Experimentally, Mo2B (I4/mcm) has a superconducting temperature of 5.07 K. isotropic Eliashberg theory in r2SCAN gives Mo2B (Cmcm) (spin-orbit: if heavy) a superconducting temperature by isotropic Eliashberg theory of 0.4 K. r2SCAN+rVV10 predicts that Sr8As5Br (I-4) has a formation energy of -1.52 eV/atom. r2SCANh predicts that AcO3Sc (R-3c, no. 167) has a net magnetic moment of 0.00 μB/atom. r²SCAN gives BeO5Zn4 (Imm2, no. 44) a formation energy of -1.85 eV/atom.